crystal, space group, system, method, remark, result, measured
AlNiPdHf, No. 186, "neutral Pd-on-Hf antisite defect (PdHf), supercell size: 32 atoms", SOGGA, -, D(E) averaged from about 0.4 eV below to about 0.4 eV above EF 0.571 states/eV per atom, -
Cu4PdU, No. 216, -, PBEsol, -, lattice parameter a 6.931 angstrom, -
grattarolaite (Fe3PO7), R3m, "F substituting for O (3-fold site), 14.3% F", LDA, not the ground state, total spin magnetic moment of the cell 14 μB; maximum site-projected spin moment 4.046 μB, -
CdTe, Pbca, "(110) surface, 9.0 Å film", HSE06, -, ionisation energy 6.03 eV, CdTe (F-43m): ionisation energy = 5.8 eV ((110) face)
ordered Hf0.25Zr0.75Sb0.5P0.5 (11-20) surface, No. 156, 7.6 Å slab, HSE06, doubtful: it includes the strain energy of another functional's geometry, γ_surf 1.65 J m-2, -
SnNi2, No. 194, "substitutional Al impurity at the Ni site (AlNi) (11-fold site), 1 in every 24 substituted", PBEsol, -, energy of substitution 0.97 eV, -
WMo2Se3Te3, Cm, "sheet, 1 layer", r²SCAN+D3(BJ), doubtful, ionisation energy 5.02 eV, -
fergusonite YNbO4, C2/c, "H substituting for O (4-fold site), 1 in 16", PBEsol, -, total spin magnetic moment of the cell 0.999 μB; maximum site-projected spin moment 0.451 μB, -